crystal; space group; method; remark; cell volume per atom [Å³ per atom]; experiment
VCoPtPd; I-4m2; PBEsol; doubtful; 13.1; -
Ba4Zn2In; R-3m; r²SCAN; -; 40.4; -
LaCuS2; Pnma; PBEsol; -; 22.5; LaCuS2 (P21/c): volume 20.70 Å³/atom (diffraction)
La2YGa3N6; C2; r²SCAN; -; 14.7; -
Fe3As; Pm-3m; PBEsol; -; 11.6; -
TiIrCoGe; I-4m2; r2SCAN+rVV10; -; 13.2; -
NdAl2Ge2; P-3m1; r²SCAN; -; 21.8; volume 21.57 Å³/atom (diffraction)
Li3AcAs2; C2/m; r²SCAN; -; 20.5; -
Mg4SeTe3; Amm2; r²SCAN; -; 31.7; -
Ga3NPSb; P3m1; r²SCAN; -; 19.8; -
CaPtSn; P-62m; PBEsol; -; 21.6; -
SrCaCo4B4; F222; r²SCAN; -; 12.4; -
HfRuNiSi2; I-4m2; MACE-MPA-0 (machine-learned potential); -; 14.6; -
Hf4Fe; I4/m; PBEsol; -; 18.8; -
Pb2MgGeSe4; Pmm2; PET-OMat-S (machine-learned potential); -; 26.1; -
CsRb4I5; Immm; r²SCAN; -; 52.4; -